First-principles data

Crystal & Symmetry & System & Theory & Remark & Volume [Å³ per atom] & lab value \\
\hline
IrCoSi2 & Pmc21 & - & DFT (PBE) & - & 12.9 & - \\
WTaSiGe & Pmm2, No. 25 & 1 + 1 superlattice & MACE-MPA-0 (machine-learned potential) & doubtful: it relaxed to a cell whose proportions differ from the given one's by over 8% & 16.0 & - \\
SnK2GeSb2 & P3m1, No. 156 & 1 + 1 superlattice & PET-OMAD-S (machine-learned potential) & - & 33.4 & - \\
Au & I4/mmm & - & MACE-MPA-0 (machine-learned potential) & - & 18.2 & Au (Fm-3m): volume = 16.88 Å³/atom (293 K, diffraction) \\